DFT results

According to PBEsol, TaNb4 (space group C2/m) has a density of states within about 0.2 eV of the Fermi level of 1.443 states/eV per atom.

At the SevenNet-0+D3(BJ) (machine-learned potential) level, HfGeN2O (space group I4mm) shows a shear modulus (Hill average) of 36.44 GPa, a Young's modulus (Hill average) of 100.7 GPa, an elastic constant C11 of 170.3 GPa, an elastic constant C12 of 136.7 GPa, an elastic constant C13 of 105.2 GPa and an elastic constant C33 of 249.3 GPa.

Experimentally, TaV2 (Fd-3m) has a volume of 15.29 Å³/atom (diffraction). At the PET-OMat-S (machine-learned potential) level, TaV2 (space group Cmmm) shows a volume of 15.2 Å³ per atom.

At the r²SCAN level, alpha-Zn3P2 (space group P42/nmc) (uniaxially strained by +1.2% along [001]) shows a hole mass (harmonic mean over directions) of 0.241 m_e, an energy relative to the unstrained cell of 0.532 meV/atom and a uniaxial stress, positive in tension of 0.976 GPa.

At the HSE06 level, Au2CoGeS4 (space group Pmn21) (remark: not the ground state) shows a net moment of 0.38 μB per atom.

At the HSE06 level, MgCdCl2 (space group P63/mmc) (remark: doubtful: it includes the strain energy of another functional's geometry) shows an energy of formation of -1.35 eV per atom.

At the r²SCAN level, YInF6 (space group R-3) shows a shear modulus (Hill average) of 15.14 GPa, a Young's modulus (Hill average) of 26.59 GPa, an elastic constant C11 of 25.58 GPa, an elastic constant C12 of -17.28 GPa and an elastic constant C13 of 9.25 GPa.

At the PET-MAD-S 1.6 (machine-learned potential) level, TiCuB (space group P-3m1) (biaxial ε∥ = +3%, (0001) plane) shows an energy relative to the unstrained cell of 16.82 meV/atom and a mean in-plane stress, positive in tension of 7.439 GPa.

At the optB86b-vdW+SOC level, WCo2Pt (space group P4/mmm) (remark: doubtful: the average over energy may be far from the value at the Fermi level itself, and can even change the other way) shows a density of states within about 0.2 eV of the Fermi level of 0.928 states/eV per atom.

According to r²SCAN, Cd3Zn3S2Se4 (space group Pm) (+1.6% equibiaxial strain in (001), other strain components zero) has a mean distance to the nearest neighbour of 2.481 Å, a shortest distance from Cd to its first shell of neighbours of 2.565 Å and a longest distance from Cd to its first shell of neighbours of 2.683 Å.

According to PET-MAD-S 1.6 (machine-learned potential), La8Cu2Ag (space group C2/m) has an energy of formation of -0.07 eV per atom.

According to LDA, V2Rh3 (space group I4/mmm) has a calculated band gap of 0.00 eV.